Calculated properties

Zr2GaAl3 in R-3m | r2SCAN | average volume per atom 17.3 Å^3/atom
SrPb3Te4 in Cmmm | PBEsol | average volume per atom 34.3 Å^3/atom
Rb2InBiI6 in R3, No. 146, under an applied pressure of 2 GPa | PET-OMAD-S (machine-learned potential) (remark: doubtful) | average volume per atom 39.7 Å^3/atom
ZnInGaZrN4 in Pm | optB88-vdW | average volume per atom 14.1 Å^3/atom
ScBr3 in R-3, No. 148 | r²SCAN+D3(BJ) | average volume per atom 30.2 Å^3/atom
La2PdIrIn4 in Amm2, No. 38 | MACE-MPA-0 (machine-learned potential) | average volume per atom 24.0 Å^3/atom
MgO in F-43m | PET-OMAD-S (machine-learned potential) | average volume per atom 12.0 Å^3/atom; vs measured: MgO (Fm-3m): volume = 9.35 Å³/atom (300 K, diffraction)
LaSn2Sb in P4/mmm, No. 123 | r2SCAN | average volume per atom 28.0 Å^3/atom
CsKPdGe2 in P-6m2 | PBEsol | average volume per atom 41.1 Å^3/atom
MgGeAsP in I212121, No. 24 | LDA | average volume per atom 22.7 Å^3/atom
MgCd3S4 in P-43m, No. 215 | PET-OMat-S (machine-learned potential) | average volume per atom 25.4 Å^3/atom
Nb5Mn in Cmmm, No. 65 | HSE06 | average volume per atom 16.7 Å^3/atom